1. Li₂B₄O₇ [I4₁cd, #110]: revPBE isotropic shear modulus 40.1 GPa, Young's modulus (isotropic average) 90.7 GPa, orientation-averaged Poisson's ratio 0.132, elastic stiffness coefficient c11 117 GPa, elastic stiffness coefficient c12 14.2 GPa, elastic stiffness coefficient c13 26.3 GPa; vs observed: C11 130.9 GPa (tetragonal), C12 1.5 GPa (tetragonal), C13 30 GPa (single crystal)
2. A15 Cr₃Si: r2SCAN+D4 unit-cell edge length a 4.488 angstrom; vs observed: a = 4.555 Å (A15)
3. Ti₂CS MAX phase: PBEsol isotropic shear modulus 145 GPa, Young's modulus (isotropic average) 350 GPa, orientation-averaged Poisson's ratio 0.203, elastic stiffness coefficient c11 358 GPa, elastic stiffness coefficient c12 106 GPa, elastic stiffness coefficient c13 116 GPa; vs observed: shear modulus 125 GPa (hexagonal 211 MAX phase, ceramic, 300 K, ultrasonic echo-pulse), Young's modulus 316 GPa (polycrystal), Poisson's ratio 0.16 (ultrasonic pulse-echo sound velocities)
4. D03 Fe3Ga [Fm-3m]: r2SCAN net spin moment 1.92 μ_B/atom